DFT results

alpha-Sn₂P₂O₇ in P2₁/c, #14 / PBE0@PBE / calculated smallest direct gap 5.074 eV
BaSr₂P₂O₈ in R-3m, #166, (0001) plane strained biaxially by +4.5% / DFT-LDA / calculated smallest direct gap 4.837 eV
Ga₃As₂P in P3m1, #156 / HSE06 hybrid DFT / calculated smallest direct gap 1.772 eV
2H-CuInO₂ in P6₃/mmc, #194, (0001) plane strained biaxially by -3% / PBE+D3 / calculated smallest direct gap 0.662 eV
InGaPSb in P3m1, #156, (0001) plane strained biaxially by +0.5% / r²SCAN+D3(BJ) / calculated smallest direct gap 0.353 eV
WSSe in P-6m2, #187, P-6m2 site ordering, fraction of unlike pairs = 5% / DFT-LDA / calculated smallest direct gap 1.503 eV; vs measured: WSSe (alloy, P63/mmc): optical gap = 1.77 eV (1 layer, micro-photoluminescence peak)
RbLiGe2Cl6 in P4/mmm, at 3 GPa / PW91 / calculated smallest direct gap 0.345 eV
Mg₂CdPAs in P3m1, #156, +2.4% (0001) biaxial strain, out-of-plane dimension fixed / r²SCAN+D4 / calculated smallest direct gap 0.834 eV
Sr₂OI₂ in Cmmm, #65, using the Ba₂OI₂ cell parameters / GGA-PBE / calculated smallest direct gap 2.301 eV
ZnGePAs in I2₁2₁2₁, #24, -1% [010] uniaxial strain / rev-vdW-DF2 / calculated smallest direct gap 0.408 eV
Pb₅SnS₄Se₂ in P1, #1, (001) plane strained biaxially by +0.5% / DFT-LDA (remark: doubtful: the gap is so narrow that the bands may be crossed or inverted) / calculated smallest direct gap 0.080 eV
ordered Si₀.₅Ge₀.₅ in P-6m2, #187, under an applied pressure of 2 GPa / HSE06 hybrid DFT / calculated smallest direct gap 0.902 eV
BaSrF4 in P4/mmm, +1% biaxial strain in the (100) plane / GGA-PBEsol / calculated smallest direct gap 6.402 eV
HfSn₃O₆ in P4/mmm, #123, under an applied pressure of 6 GPa / HSE06@PBE / calculated smallest direct gap 2.803 eV
ordered Sn₀.₂₅Si₀.₇₅ in R3m, #160 / HSEsol (remark: doubtful: the step to a band edge, which was taken from another method's bands, may not hold here) / calculated smallest direct gap 0.909 eV
CaMg₂Sb₂ in P-3m1, #164 / PBE0@PBE / calculated smallest direct gap 2.591 eV
Ba₃SrTa₂O₉ in P-3m1, #164 / HSE06@PBE / calculated smallest direct gap 5.323 eV
PbSe, 2D slab / HSE03 (remark: doubtful) / calculated smallest direct gap 1.549 eV
cubic AlAs, +0.75% [111] uniaxial strain / GW (G₀W₀@PBE) / calculated smallest direct gap 2.884 eV; vs measured: unstrained AlAs (zincblende, F-43m): smallest direct gap = 3.14 eV (300 K, transmission)
ordered W₀.₅Mo₀.₅Se₂ in P-6m2, #187, (0001) plane strained biaxially by +2.4% / HSE06 hybrid DFT / calculated smallest direct gap 1.613 eV; vs measured: unstrained W0.5Mo0.5Se2 (alloy, P63/mmc): smallest direct gap = 1.56 eV (optical absorption at room temperature)
Mg₂ZnO₃ in P-3m1, #164, +2% [0001] uniaxial strain / DFT-LDA / calculated smallest direct gap 2.802 eV
CsLiPb₂Cl₆ in P4/mmm, #123 / DFT-LDA / calculated smallest direct gap 1.562 eV
Be₃ZnO₄ in Amm2, #38, +0.75% [010] uniaxial strain / HSE06@PBE / calculated smallest direct gap 5.440 eV
ordered Na₀.₅Li₀.₅S in P6₃/mmc, #194, +1.6% [1-100] uniaxial strain / GGA-PBEsol / calculated smallest direct gap 0.810 eV